{"formula": "ZnCdNbN3", "sg": "Cm", "xc": "r2SCAN-L", "calculated smallest valence-to-conduction band gap at the same k-point [eV]": 2.183}
{"formula": "VCu8", "sg": "I4/mmm", "case": "+4.5% uniaxial deformation along [001]", "xc": "DFT (r2SCAN)", "remark": "not the ground state", "atomic volume [Å^3/atom]": 12}
{"formula": "TaIr2Al5", "sg": "I4/mmm", "case": "using the TaCo2Al5 cell parameters", "xc": "TPSS", "near-Fermi-level density of states (DOS, window half-width ≈ 0.2 eV) [states/eV per atom]": 0.140}
{"formula": "CsHfCl3", "sg": "P63/mmc", "xc": "DFT-PBEsol", "atomic volume [Å^3/atom]": 27}
{"formula": "HoSH", "sg": "P-6m2", "case": "using the HoSeH cell parameters", "xc": "DFT (r2SCAN)", "near-Fermi-level density of states (DOS, window half-width ≈ 0.2 eV) [states/eV per atom]": 1.767, "⟨v_F⟩ [10⁵ m/s]": 0.451, "spin polarization near the Fermi level [%]": -95.54, "largest local magnetic moment (spin contribution) [μB]": 3.824}
{"formula": "V3Mn4Si", "sg": "R-3m", "xc": "DFT-PBEsol", "unit-cell edge length a [Å]": 3.982, "c-axis lattice parameter [Å]": 19.62, "crystallographic density D_x [g cm⁻³]": 7.410, "average nearest-neighbor distance [Å]": 2.420, "shortest V nearest-neighbour distance [Å]": 2.407, "distance from vanadium to the furthest atom in its first coordination sphere [Å]": 2.860}
{"formula": "InCu2Sb", "sg": "P21/m", "xc": "SG4", "calculated electronic band gap [eV]": 0.0}
{"formula": "Ni2Fe2Co2Pd", "sg": "Cm", "case": "R3m site ordering, fraction of unlike pairs = 0%", "xc": "DFT-PBEsol", "near-Fermi-level density of states (DOS, window half-width ≈ 0.4 eV) [states/eV per atom]": 1.136, "spin polarization near the Fermi level [%]": -50.20, "largest local magnetic moment (spin contribution) [μB]": 2.657, "energy relative to the Pm ordering with 46% unlike pairs [meV atom⁻¹]": 0.832}
{"formula": "Ti3NiGe2Si2", "sg": "Pmm2", "xc": "DFT (r2SCAN)", "formation energy [eV per atom]": -0.4}
{"formula": "Ag4Al5", "sg": "P-1", "xc": "MACE-MPA-0 (machine-learned potential)", "atomic volume [Å^3/atom]": 17}
{"formula": "LuTe", "sg": "P63/mmc", "xc": "DFT (r2SCAN)", "remark": "doubtful", "near-Fermi-level density of states (DOS, window half-width ≈ 0.2 eV) [states/eV per atom]": 0.370}
{"formula": "BaAs", "sg": "P-6m2", "xc": "DFT (r2SCAN)", "remark": "doubtful", "hole conductivity effective mass (directional harmonic mean) [m_0]": 0.971}
{"formula": "Ba2ZnS3", "sg": "Pnma", "case": "+1.6% biaxial strain parallel to (001)", "xc": "evGW@r2SCAN", "calculated smallest valence-to-conduction band gap at the same k-point [eV]": 3.551, "experimental value": "unstrained Ba2ZnS3 (Pnma): band gap = 3.18 eV (powder, optical absorption spectrum)"}
{"formula": "MoCrIr6", "sg": "P4/mmm", "case": "under uniaxial strain of -4.5% in the [100] direction, other dimensions fixed", "xc": "DFT-PBEsol", "average nearest-neighbor distance [Å]": 2.570, "shortest Mo nearest-neighbour distance [Å]": 2.579, "distance from molybdenum to the furthest atom in its first coordination sphere [Å]": 2.700}
{"formula": "Pd4NiCuGa2", "sg": "P4/mmm", "xc": "DFT (r2SCAN)", "formation energy [eV per atom]": -0.4}
{"formula": "Cu2ZnGeS4", "sg": "Aem2", "xc": "DFT-PBEsol", "remark": "doubtful", "hole conductivity effective mass (directional harmonic mean) [m_0]": 0.633}
{"formula": "U3O8", "sg": "P-62m", "case": "initialized in the P-62m phase", "xc": "HSE12s", "remark": "doubtful: it includes the strain energy of another functional's geometry", "energy relative to the Cmmm phase [meV atom⁻¹]": 74.53}
{"formula": "TaAs", "sg": "Fm-3m", "xc": "DFT (r2SCAN)", "calculated electronic band gap [eV]": 0.0}
{"formula": "Pt", "sg": "Fm-3m", "xc": "CHGNet 0.3.0 (machine-learned potential)", "bulk elastic modulus [GPa]": 237, "experimental value": "bulk modulus = 278 GPa (compressibility)"}
{"formula": "CrAl", "sg": "Fd-3m", "xc": "mBEEF", "formation energy [eV per atom]": -0.1}
{"formula": "VNbWRu3", "sg": "P4mm", "case": "-0.8% biaxial strain in the (001) plane", "xc": "DFT-PBEsol", "atomic volume [Å^3/atom]": 14}
{"formula": "Cu2CdGeTe4", "sg": "I-4", "case": "-4.5% biaxial strain parallel to (001)", "xc": "SevenNet-l3i5 (machine-learned potential)", "atomic volume [Å^3/atom]": 29}
{"formula": "Sr2Pt3AuGa4", "sg": "P-4m2", "case": "-1% biaxial strain in the (001) plane", "xc": "DFT-PBEsol", "atomic volume [Å^3/atom]": 20}
{"formula": "TiSiGe", "sg": "Amm2", "xc": "DFT (r2SCAN)", "calculated electronic band gap [eV]": 0.0}
{"formula": "C6H14F2N2O10Sn2", "sg": "P-1", "case": "at 1 gigapascals", "xc": "r2SCAN+rVV10", "unit-cell edge length a [Å]": 5.904, "unit-cell parameter b [Å]": 7.370, "c-axis lattice parameter [Å]": 7.934, "crystallographic density D_x [g cm⁻³]": 2.812, "average nearest-neighbor distance [Å]": 1.200, "shortest O nearest-neighbour distance [Å]": 0.966, "experimental value": "C6H14F2N2O10Sn2 (P-1): a = 6.045, b = 7.704, c = 8.025 Å (crystal structure determination, on the paper's own axes)"}
{"formula": "Nb3NiO8", "sg": "Cm", "xc": "DFT-PBEsol", "atomic volume [Å^3/atom]": 13}
{"formula": "BaYAlO4", "sg": "I4mm", "xc": "DFT (r2SCAN)", "average electron effective mass [m_0]": 0.55}
{"formula": "FePd5Sb", "sg": "P4/mmm", "case": "-0.75% uniaxial deformation along [110]", "xc": "PBEsol+DMFT", "highest long-lived on-site d-electron moment in the paramagnetic (PM) phase [μB]": 3.054, "largest unscreened (instantaneous) d-shell local moment [μB]": 3.146}
{"formula": "Ta2NbW5", "sg": "Cmmm", "xc": "PET-OMAD-S (machine-learned potential)", "bulk elastic modulus [GPa]": 245}
{"formula": "PbN3Cl", "sg": "P21/m", "xc": "DFT-PBEsol", "remark": "doubtful", "hole conductivity effective mass (directional harmonic mean) [m_0]": 0.786}
{"formula": "Lu2Pd3ZnSi4", "sg": "P-4m2", "xc": "DFT-PBEsol", "bulk elastic modulus [GPa]": 138}
{"formula": "MgRh2S4", "sg": "Fd-3m", "case": "using the MnRh2S4 cell parameters", "xc": "hybrid DFT (HSE06)", "calculated smallest valence-to-conduction band gap at the same k-point [eV]": 2.182}